revPBE+D3(BJ) run on PbCdSSe [R3m] finished: volume per atom = 23.9 Å³ per atom
DFT-PBE run on TaCr5N6 [Cm], without spin polarization finished: volume per atom = 8.6 Å³ per atom
DFT-PBE run on defect stannite ZnIn2Se4 [I-42m] finished: volume per atom = 28.3 Å³ per atom; vs experiment: ZnIn2Se4 (I-4): volume 26.60 Å³/atom (diffraction)
EAM (force field) run on CuAl [P-6m2], -2.25% uniaxial strain along [0001] finished: volume per atom = 12.7 Å³ per atom; vs experiment: unstrained CuAl (C2/m): volume 14.03 Å³/atom (diffraction)
SevenNet-l3i5 (machine-learned potential) run on HfMo2TiO8 [P2/m], +0.5% uniaxial strain along [001] finished: volume per atom = 11.9 Å³ per atom
DFT-PBEsol run on Ga3P2N [Cc] finished: volume per atom = 16.7 Å³ per atom
DFT (LDA) run on IrCuAl [F-43m] finished: volume per atom = 14.5 Å³ per atom
RPBE run on rock-salt InN [Fm-3m] finished: volume per atom = 13.5 Å³ per atom; vs experiment: InN (P63mc): volume 15.39 Å³/atom (diffraction)
DFT-PBE run on Cd2Nb2O7 [Fd-3m] finished: volume per atom = 13.1 Å³ per atom; vs experiment: volume 12.67 Å³/atom (diffraction)
DFT-PBEsol run on LiRh [P-6m2] finished: volume per atom = 13.1 Å³ per atom
optB88-vdW run on B1 ScS finished: volume per atom = 17.8 Å³ per atom; vs experiment: volume 17.23 Å³/atom (diffraction)
DFT (LDA) run on In2SbAs [P-4m2] finished: volume per atom = 30.5 Å³ per atom
MEAM (force field) run on CSi7 [P3m1] finished: volume per atom = 17.5 Å³ per atom
DFT-PBE run on spinel CoNi2S4, +2% (100) biaxial strain finished: volume per atom = 15.1 Å³ per atom
PBE+D3(BJ) run on AgGaSSe [Amm2] finished: volume per atom = 20.2 Å³ per atom
MACE-MPA-0 (machine-learned potential) run on Hf3Zr5N8 [P3m1] finished: volume per atom = 12.0 Å³ per atom
PET-MAD-S 1.6 (machine-learned potential) run on ZrTiN2 [P-6m2], -1.5% (0001) biaxial strain finished: volume per atom = 10.5 Å³ per atom
PBE+D3(BJ) run on Mo3ReS8 [P-6m2], P = 3 GPa finished: volume per atom = 16.4 Å³ per atom
PET-OMAD-S (machine-learned potential) run on MoAg [Cmmm], uniaxial [100] strain of -3% finished: volume per atom = 15.7 Å³ per atom
DFT-PBE run on Au2GaAlS4 [I-4], at 3 GPa finished: volume per atom = 20.7 Å³ per atom
DFT-r2SCAN run on GeY2O4 [I4/mmm] finished: volume per atom = 13.2 Å³ per atom
DFT-PBE run on NbMoV2O8 [Pmmm], +0.8% (001) biaxial strain finished: volume per atom = 11.1 Å³ per atom
DFT-PBE run on GaSc2InN4 [I4/mmm] finished: volume per atom = 11.6 Å³ per atom
rev-vdW-DF2 run on MgSnO2 [P4mm] finished: volume per atom = 18.0 Å³ per atom
PET-OMat-S (machine-learned potential) run on IrPdSi2 [Pmm2] (remark: doubtful: it relaxed to a cell whose proportions differ from the given one's by over 8%) finished: volume per atom = 14.2 Å³ per atom
DFT-PBEsol run on Pb6C5Ge [P3m1], P = 4.5 GPa finished: volume per atom = 19.1 Å³ per atom
RPBE run on CsAlF4 [I-4m2] finished: volume per atom = 23.9 Å³ per atom; vs experiment: CsAlF4 (P-62m): volume 16.12 Å³/atom (diffraction)
MACE-MPA-0 (machine-learned potential) run on La4P2Te3 [P-6m2] finished: volume per atom = 35.3 Å³ per atom
MACE-MPA-0+D3(BJ) (machine-learned potential) run on Sc4In2GaAlN8 [Cm], uniaxial [010] strain of +3% finished: volume per atom = 11.2 Å³ per atom
AM05 run on WMo3N4 [P2/m] (remark: doubtful: the cells may differ in a second way, such as a distortion that only some of them made, so their differences needn't come from the stated change) finished: volume per atom = 9.8 Å³ per atom
DFT-PBE run on Cu6TeSe5 [P3m1] finished: volume per atom = 21.1 Å³ per atom
r²SCAN+D3(BJ) run on HfSSe [R3m], uniaxial [1-100] strain of -1.2% finished: volume per atom = 23.4 Å³ per atom